Computed values

Calculations on NiTaB (space group Cmcm, no. 63) with r2SCAN+rVV10 yield a density of 12.71 g/cm^3, a cohesive energy per atom of 7.17 eV per atom and a density of states at the Fermi level of 0.33 per eV per atom.
With HSE06 hybrid DFT, we obtain for ZrS2Br2 (space group C2/m, no. 12) a computed minimum vertical gap between the valence and conduction bands of 2.34 eV.
With r2SCAN meta-GGA, we obtain for calcium molybdate (space group Cmcm, no. 63) a density of 3.78 g/cm^3, a decomposition energy (negative if stable) of 78 meV per atom and a cohesive energy per atom of 5.86 eV per atom. As measured, CaMoO4 (I41/a) has a density of 4.35 g/cm³.
With DFT (PBE), we obtain for Mg9Tb (space group R-3m, no. 166) (without spin polarization) a formation energy from the elements of -0.01 eV per atom.
Calculations on NbKSe2 (space group P63/mmc, no. 194) with r2SCAN+rVV10 yield an average volume per atom of 22.5 A^3/atom. Experimentally, it has a volume of 22.34 Å³/atom (diffraction).
With r2SCAN+D4, we obtain for P2O3Cl6 (space group P1, no. 1) an average volume per atom of 24.4 A^3/atom.
Calculations on CuIn5Se8 (space group P-42m) with r2SCAN+rVV10 yield a density of 5.48 g/cm^3, a decomposition energy (negative if stable) of 1 meV per atom and a cohesive energy per atom of 3.42 eV per atom.
Calculations on lithium chromate(V) (space group Pmn21, no. 31) with r2SCAN meta-GGA yield a max. atomic moment of 0.76 μB.
With r2SCAN meta-GGA, we obtain for Be7Co3Si2 (space group I4/mmm, no. 139) a max. atomic moment of 0.63 μB, a saturation magnetization of 0.00 T, an absolute DOS spin polarization at E_F of 0.0 % and a min(E_non-FM) − E_FM of -2 meV per magnetic atom.
Calculations on Al2W4VTa (space group P-4m2, no. 115) with r2SCAN meta-GGA yield a density of 13.79 g/cm^3, a decomposition energy (negative if stable) of 30 meV per atom, a cohesive energy per atom of 6.61 eV per atom and a density of states at the Fermi level of 0.36 per eV per atom.
Calculations on FeZr6Sb (space group P42/mnm, no. 136) with r2SCAN meta-GGA yield an average volume per atom of 21.2 A^3/atom.
With r2SCAN+rVV10, we obtain for Ag2PbO2 (space group C2/c) an average volume per atom of 17.1 A^3/atom. In the lab, it shows a volume of 17.34 Å³/atom (diffraction).
Calculations on α-SnO (space group P4/nmm) with DFT (PBE) yield a density of 5.90 g/cm^3, a decomposition energy (negative if stable) of -13 meV per atom and a cohesive energy per atom of 4.41 eV per atom. Measurements on SnO (P4/nmm) find a density of 6.45 g/cm³ (tP4) and a cohesive energy of 4.3 eV per atom (heat of atomization of crystalline solid).
Calculations on CdCs3Br5 (space group I4/mcm, no. 140) with r2SCAN meta-GGA yield an ion-clamped dielectric constant (r²SCAN) of 2.90.
Calculations on sodium trichloride (space group Cmcm, no. 63) with HSE06 hybrid DFT yield a computed E_g of 3.78 eV.
Calculations on calcium magnesium tungstate (space group R3, no. 146) (start: r²SCAN) with GW (G₀W₀@r2SCAN) yield a computed E_g of 5.46 eV.